Simulation summary

Within PBE+D4, Al6As3Sb2P (space group Cm, No. 8) is found to have a hole mass (harmonic mean over directions) of 0.248 m_e, a shear modulus (Hill average) of 38.10 GPa, a Young's modulus (Hill average) of 96.21 GPa and a highest zone-centre vibration of the computed cell of 427.0 cm⁻¹.

Within GGA-PBEsol, the (11-20) surface plane of Y2GdN3 (space group P-3m1, No. 164) (6.9-Å-thick slab) is found to have a net moment of 1.17 μB per atom.

The (001) surface plane of Hf2MgO5 (space group Cmcm, No. 63) (15.5-Å-thick slab) was studied in r²SCAN, where its electron affinity equals 1.43 eV.

Within LDA, δ-hafnium nitride is found to have a lattice constant a of 4.464 Å, a density of 14.37 g/cm³, a mean distance to the nearest neighbour of 2.232 Å and a mean distance from N to its 6 nearest neighbours of 2.232 Å. Measurements on it find a = 4.521 Å (rocksalt, diffraction) and a density of 14 g/cm³ (theoretical density).

Within non-SCC DFTB+LJ (tight binding), a 2D sheet of r-boron nitride (space group R3m, No. 160) (2-layer) is found to have a calculated band gap of 3.94 eV. Experiment gives BN (R3m) an optical gap of 6.15 eV (film, 1 layer, 4 K, deep-UV reflectance contrast).

Within GGA-PBEsol, ordered Al0.25Ga0.75P (space group P-43m, No. 215) (remark: doubtful: it includes the strain energy of another functional's geometry) is found to have an energy of mixing from AlP and GaP in the F-43m structure of 2.873 meV/atom.

Within r²SCAN, a V_In[0] center in cubic indium arsenide (space group F-43m, No. 216) (32 atoms per supercell) (remark: doubtful: the moment doesn't fit the electron count, so bands are partly filled on this k-mesh) is found to have a net spin moment of the cell of 1.888 μB and a largest spin moment on one atom of 0.166 μB.

Within r²SCAN+D3(BJ), Ga3Sb2P (space group Imm2, No. 44) is found to have a volume of 25.3 Å³ per atom.

Within r²SCAN+rVV10, NbTiCN (space group P-6m2, No. 187) is found to have a density of states within about 0.4 eV of the Fermi level of 0.465 states/eV per atom.

ordered Cd0.75Zn0.25Se (space group P-43m, No. 215) was studied in HSE06, where its calculated band gap equals 1.57 eV.

The (110) surface plane of schiavinatoite (BNbO4) (6.7-Å-thick slab) was studied in GGA-PBE, where its calculated band gap equals 2.69 eV.

Within LAK, a 2D sheet of GaAlZnP2I2 (remark: doubtful) is found to have an electron affinity of 3.27 eV.

Within LDA, the (010) surface plane of TlBS3 (space group P21/c, No. 14) (11.8-Å-thick slab) is found to have an ionization potential of 4.91 eV.

Within GGA-PBEsol, the (11-20) surface plane of SnCSi6 (space group R3m, No. 160) (11.2-Å-thick slab) is found to have a mean distance to the nearest neighbour of 2.127 Å, a distance between the film's outermost nuclei of 9.502 Å and a shortest distance between two atoms of 1.907 Å.

Within GGA-PBE, the (11-20) surface plane of ZrNbN2 (space group P-6m2, No. 187) (9.1-Å-thick slab) (remark: doubtful: it includes the strain energy of another functional's geometry) is found to have a surface energy of 2.48 J/m².

ordered Ge0.125Sn0.875 (space group P-43m, No. 215) was studied in PET-MAD-S 1.6 (machine-learned potential), where its volume equals 33.9 Å³ per atom.

The (001) surface of WMo (space group Imma) (13.3 Å film) was studied in GGA-PBEsol, where its density of states within about 0.2 eV of the Fermi level equals 0.672 states/eV per atom.

Within PBE+D3(BJ), a 2D sheet of ZnCl2 (zinc chloride) (space group R-3m, No. 166) (1-layer) is found to have a calculated smallest direct gap of 4.566 eV.

A H_i[0] center in Nb2TaC3 (space group P2/m, No. 10) (24-atom supercell, referenced to the pure elements) was studied in r²SCAN, where its defect formation energy equals 1.84 eV.

Within GGA-PBEsol, ordered Hf0.2Zr0.8O2 (space group I4/m, No. 87) is found to have a volume of 10.8 Å³ per atom.

Within BLYP, a H_i[0] center in NbTa2N3 (space group Pmc21, No. 26) (24-atom supercell, referenced to the pure elements) (remark: doubtful: it includes the strain energy of another functional's geometry) is found to have a defect formation energy of 0.92 eV.

Within MACE-MPA-0 (machine-learned potential), PdCo6 (space group C2/m, No. 12) (remark: without LO-TO splitting) is found to have a top optical phonon of 231 cm⁻¹.

Within GGA-PBEsol, a Se_Sb center (site 1 of 6) in ordered In0.5Ga0.5Sb (space group C2, No. 5) (16.7% Se-doped) is found to have a lattice constant a of 14.05 Å, a lattice constant b of 6.277 Å, a lattice constant c of 8.957 Å, a mean distance from the doped site to its 4 nearest neighbours of 2.680 Å and a change in volume per atom of -0.587 %.

Within AM05, a 2D sheet of SnS2 (tin disulfide) is found to have an ionization potential of 6.66 eV.